DFT results

1. PbBr₂, 2D form: DFT-LDA E_vac − E_CBM 4.46 eV
2. AlBP₂ in #156: GLLB-SC calculated minimum direct energy gap 1.698 eV
3. In₂SbI in #186, 2D form, 3-layer-thick film: r2SCAN+D3(BJ) energy of cleavage 0.23 J/m^2
4. KNi₂Se₂ in #139: r2SCAN meta-GGA unit-cell parameter a 3.917 Å, c 12.99 Å, theoretical density 5.240 g/cm³, average nearest-neighbor distance 2.562 Å, minimum interatomic distance 2.358 Å; vs lab value: a = 3.909, c = 13.412 Å (300 K, diffraction)